PET-MAD-S 1.6 (machine-learned potential) run on HfGeO4 (space group I41/a) finished: mean lattice thermal conductivity at 300 K = 12.10 W/(m K), lattice thermal conductivity across the c axis at 300 K = 13.75 W/(m K), lattice thermal conductivity along the c axis at 300 K = 8.809 W/(m K), mean lattice thermal conductivity at 300 K with a single isotope of each element = 12.23 W/(m K)
DFT-PBEsol run on M'-type yttrium tantalate, -1.5% equibiaxial strain in (010) finished: volume = 11.9 Å³/atom; vs measured: unstrained YTaO4 (P2/c): volume 12.21 Å³/atom (diffraction)
DD-r2SCANH+SOC run on K6O2Te (space group P-31m, no. 162), constrained to the K6O2Se lattice finished: calculated band gap = 3.42 eV
r2SCAN+SOC run on WMoIrCo (space group Pmmm, no. 47) finished: density of states within about 0.2 eV of the Fermi level = 0.516 states/eV per atom, mean Fermi velocity = 6.060 10⁵ m/s
DFT-PBEsol run on Y6InBiO2 (space group Fm-3m, no. 225) finished: volume = 21.2 Å³/atom
DFT-HSE06 run on ordered Hg0.5Zn0.5Te (space group P-4m2, no. 115), (001) plane strained biaxially by +3%, remaining dimensions unchanged finished: calculated smallest direct gap = 0.710 eV
DFT-HSE06 run on Ni2BiPO7 (space group Cm, no. 8), constrained to the Ni2VPO7 lattice finished: largest spin moment on one atom = 1.742 μB
SCAN0 run on ordered Ga0.5Al0.5P0.5As0.5 (space group R3m, no. 160), uniaxial [0001] strain of -3% finished: volume = 20.8 Å³/atom
DFT-HSE06 run on In5As4Sb (space group I-4m2) (remark: doubtful: the gap is so narrow that the bands may be inverted) finished: hole mass (harmonic mean over directions) = 0.042 m_e
DFT-HSE06 run on ottemannite (tin sesquisulfide), uniaxial [010] strain of +1% finished: lattice constant a = 9.207 Å, lattice constant b = 3.779 Å, lattice constant c = 14.55 Å, density = 4.378 g/cm³, mean distance to the nearest neighbour = 2.551 Å, shortest distance from S to its first shell of neighbours = 2.505 Å; vs measured: Sn2S3 (Pnma): a = 8.878, b = 3.751, c = 14.02 Å (diffraction, on the paper's own axes); unstrained Sn2S3 (ottemannite, Pnma): density 4.806 g/cm³ (calculated from X-ray cell)
DFT-r2SCAN run on Y2InN (space group R-3m, no. 166) finished: resistivity times mean free path, ρλ (in the basal plane) = 12.84 10⁻¹⁶ Ω m², resistivity times mean free path, ρλ (along c) = 27.33 10⁻¹⁶ Ω m²
mTASK run on K2NaSb (space group F-43m) finished: calculated band gap = 3.80 eV